[r2SCAN meta-GGA] V₂WGe₂ (P4/mbm): ΔEf = -0.09 eV atom⁻¹
[HSE06 hybrid DFT] Cd₂La₃YO₈ (Amm2): calculated bandgap = 2.04 eV
[rVV10] C4H9NO4S (Pc): hole effective mass (harmonic mean over directions) = 2.255 mₑ
[HSE06+BSE] C₆H₄ClN₃ (P1̄), at 0.5 gigapascals: exciton binding energy (lowest direct state) = 1.283 eV, energy of the lowest optically active exciton = 2.653 eV
[WC] NpOs2Si2 (I4/mmm): magnetic moment per atom = 0.65 μB/atom
[PET-OMat-S (machine-learned potential)] Sn₄Ga₂S (C2/m): Hill-averaged shear modulus GH = 10.52 GPa, isotropic Young's modulus in the Voigt–Reuss–Hill (VRH) scheme = 28.93 GPa, Poisson's ratio (Hill) = 0.375, longitudinal sound velocity vl (polycrystalline) = 2.908 km s⁻¹, transverse elastic wave velocity in the polycrystal = 1.301 km s⁻¹, Debye temperature derived from elastic moduli = 150.1 K
[EAM (force field)] Ni₂AgCu₅ (C2/m), -1% equibiaxial strain in (010): E_strain = 1.294 meV atom⁻¹, mean in-plane stress σ∥ (positive = tensile) = -1.629 GPa
[r2SCAN meta-GGA] Tl-2212 (Ba₂CaCu₂Tl₂O₈): electronic density of states near the Fermi level (within about 0.4 eV) = 0.139 states/eV per atom
[HSE06 hybrid DFT] MgV₂P₂O₁₀ (C2/m), [010] axis strained uniaxially by +1%: highest spin moment of any atom = 1.045 μB, E_strain = 0.855 meV atom⁻¹, uniaxial normal stress (compression negative) = 2.597 GPa
[GGA-PBEsol] CdGe2 (R-3m): K0 = 55 GPa
[PET-OMat-S (machine-learned potential)] Ga₄N₂PAs (Cm), +2.25% shear deformation between [010] and [100]: E_strain = 1.310 meV atom⁻¹, τ_shear = 1.080 GPa
[HSE06 hybrid DFT] CaInI₃ (R3m): elastic stiffness constant C33 = 18.53 GPa, elastic stiffness constant C44 = 8.71 GPa, Poisson's ratio (Hill) = 0.293, longitudinal sound velocity vl (polycrystalline) = 2.405 km s⁻¹, transverse elastic wave velocity in the polycrystal = 1.301 km s⁻¹, Debye temperature derived from elastic moduli = 118.7 K
[r²SCAN+SOC] ScTaPt₄Ga₂ (P6̄m2), at 9 gigapascals: electronic density of states near the Fermi level (within about 0.2 eV) = 0.394 states/eV per atom
[HSE06+D3(BJ)] Bi2Te3-type In₂Te₃: electronic density of states near the Fermi level (within about 0.2 eV) = 0.168 states/eV per atom
[PBEsol+U] rutile-type NiF₂ (remark: not the ground state): mean atomic volume = 11.2 Å³ per atom [observed: volume 11.11 Å³/atom (diffraction)]
[GLLB-SC] PbCd₂S₃ (P3m1), lattice fixed to that of PbCd₂Se₃: calculated smallest valence-to-conduction band gap at the same k-point = 2.328 eV